When CoNiSi4 [R-3m] (+1% biaxial strain in the (0001) plane) is calculated with SCAN, the computed bandgap is 0.00 eV. When SnCdO2 [P4/nmm] (at 0.5 GPa) is calculated with rVV10, the m_e* is 0.58 mₑ. We ran rigid-ion Morse (force field) on ordered SrZr0.5Ti0.5O3 [Amm2] (remark: doubtful) and found that its average volume per atom is 13.3 Å3/atom. When Ga7BN8 [Pm] is calculated with GFN1-xTB (tight binding), the isotropic shear modulus μ (Hill approximation) is 61.13 GPa, the isotropic Young's modulus in the Voigt–Reuss–Hill (VRH) scheme is 155.6 GPa, the polycrystalline Poisson's ratio ν (Hill average) is 0.272, the theoretical Vickers hardness (H_v, empirical model) is 9.231 GPa, the isotropic aggregate V_P is 6.033 km s⁻¹ and the polycrystalline shear wave velocity is 3.374 km s⁻¹. We ran DFT (PBEsol) on VCuSSe [Pmm2] (+1% biaxial strain in the (001) plane, other dimensions held) and found that its magnetization M is 0.50 μB per atom. We ran r2SCAN meta-GGA on SnHf3O8 [P-4m2] and found that its average volume per atom is 11.1 Å3/atom. When a free-standing 2D crystal of ReVS4 (+4.5% uniaxial strain along a shortest lattice vector, other dimensions held) is calculated with HSE06 hybrid DFT, the E_vac − E_CBM is 4.82 eV. We ran r2SCAN meta-GGA on Fe5Co4Pt [P4/mmm] and found that its magnetization M is 2.27 μB per atom. When Sc2InAlN4 [P2/m] (+5.4% shear strain between [100] and [010]) is calculated with DFT (PBE), the computed direct band gap is 1.459 eV. When Cs6OBr4 [R-3c] (-2.25% biaxial strain in the (10-10) plane) is calculated with PET-OMAD-S (machine-learned potential), the E_strained − E_unstrained is 3.197 meV/atom and the mean in-plane normal stress in the tension-positive convention is -0.558 GPa. We ran r2SCAN meta-GGA on Zr2Ru3N5 [R-3m] and found that its near-Fermi-level density of states (DOS, window half-width ≈ 0.2 eV) is 0.360 states/eV per atom. We ran DFT (PBE) on NbTa2N3 [Imm2] (-0.75% uniaxial strain along [010]) and found that its near-Fermi-level density of states (DOS, window half-width ≈ 0.4 eV) is 0.083 states/eV per atom. When a free-standing 2D crystal of GaS is calculated with HSE06@PBE, the computed bandgap is 3.27 eV. When InCu2ScO4 [P-3m1] (+2% biaxial strain in the (0001) plane, other dimensions held) is calculated with HSE06 hybrid DFT, the computed bandgap is 2.00 eV. We ran SevenNet-l3i5 (machine-learned potential) on Zn2SnGeO6 [R3] (-4.5% biaxial strain in the (0001) plane) and found that its average volume per atom is 10.3 Å3/atom. When CdI2-type PtSe2 (at 0.5 GPa) is calculated with PBE+D3(BJ), the minimum optical phonon frequency ω_min at the Γ point (imaginary modes negative) is 159.5 cm⁻¹. When Y10Ge3Si3 [P-62m] (-2.25% uniaxial strain along [0001]) is calculated with DFT (PBE), the average lateral strain is 0.359 %. We ran PET-OMat-S (machine-learned potential) on NbVC2 [Fd-3m] and found that its formation energy per atom is -0.45 eV/atom. When ordered Zr0.75Ti0.25S2 [P-43m] is calculated with DFT (PBEsol), the formation energy per atom is -1.33 eV/atom. When Zr3Ge3N8 [R3] (+1% biaxial strain in the (0001) plane) is calculated with r2SCAN meta-GGA, the relative change in the (0001) interplanar spacing is -0.445 %. We ran HSE06@PBE on AlYPAs [R3m] and found that its computed bandgap is 2.11 eV. We ran vdW-DF on CaAl2Si2-type Cd2BaAs2 (remark: doubtful: the gap is so narrow that the bands may be crossed or inverted) and found that its computed direct band gap is 0.127 eV. In experiments on it, the band gap is 0.4 eV (CaAl2Si2-type trigonal, ceramic, four-probe electrical resistivity versus temperature). When V2WNbO8 [Cmm2] (+2.4% biaxial strain in the (100) plane, other dimensions held) is calculated with DFT (PBEsol), the mean nearest-neighbour distance is 1.965 Å, the shortest V–neighbor distance in the first coordination shell is 1.942 Å and the longest V–neighbour distance in the first coordination sphere is 2.129 Å. When a sheet of BiSbS3 (+2.4% biaxial strain in its plane) is calculated with BLYP, the E_vac − E_CBM is 4.93 eV. When IrCuAl6 [P-6m2] (at 5 GPa) is calculated with DFT (PBE), the near-Fermi-level density of states (DOS, window half-width ≈ 0.2 eV) is 0.322 states/eV per atom. We ran DFT (PBE) on Li2Cu2TiS4 [I-42m] and found that its lattice parameter a is 5.682 Å, its c is 10.27 Å, its theoretical density is 3.174 g/cm3 and its mean nearest-neighbour distance is 2.329 Å. When AlGa5N6 [R3] is calculated with r2SCAN meta-GGA, the m_e* is 0.21 mₑ. We ran r2SCAN meta-GGA on W3TaSe8 [Pmm2] (remark: doubtful) and found that its near-Fermi-level density of states (DOS, window half-width ≈ 0.4 eV) is 0.242 states/eV per atom. We ran DFT (PBE) on Pb3Si5 [Pmm2] (+2% biaxial strain in the (001) plane) and found that its near-Fermi-level density of states (DOS, window half-width ≈ 0.2 eV) is 0.211 states/eV per atom and its mean in-plane normal stress in the tension-positive convention is 1.284 GPa. We ran SevenNet-l3i5 (machine-learned potential) on Ni3Pt2CoSi6 [P4mm] (-0.5% biaxial strain in the (001) plane) and found that its average volume per atom is 12.4 Å3/atom. We ran DFT (PBEsol) on a free-standing 2D crystal of TiSe2 (+1.5% biaxial strain in its plane) (remark: without LO-TO splitting) and found that its maximum zone-center phonon frequency (no LO-TO splitting) is 299 cm⁻¹. When Nb2HfBa3O9 [P4/mmm] is calculated with DFT-LDA, the computed bandgap is 0.00 eV.